Simulation summary

| Crystal | Space group | Theory | Result |
|---|---|---|---|
| LuYSeF4 | R3m | r2SCAN | E_form -3.85 eV atom⁻¹ |
| rhombohedral Au₃Tl₂Te₂ | R3̄m | r2SCAN+rVV10 | E_form -0.13 eV atom⁻¹ |
| inverse perovskite rubidium auride oxide | - | PBE | E_form -0.68 eV atom⁻¹ |
| hexagonal Sm₅NiBi₃ | P6₃/mcm | the Hubbard-I limit (on PBEsol, with multiplets scaled to measurement) | valence state of the f-block ion (Hubbard-I limit) 3; Hubbard-I excitation energy for fⁿ → fⁿ⁺¹ + valence-band hole 0.7 eV |